Computed values

potassium tantalum oxide (KTaO3) in Pm-3m, +1.5% biaxial strain in the (110) plane by HSE06 hybrid DFT => calculated minimum direct band gap 4.002 eV [measured: unstrained KTaO3 (Pm-3m): smallest direct gap 4.15 eV (295 K, spectroscopic ellipsometry)]
VW2MoSi8 in P4/mmm by HSE06 hybrid DFT => calculated band-gap energy 0.00 eV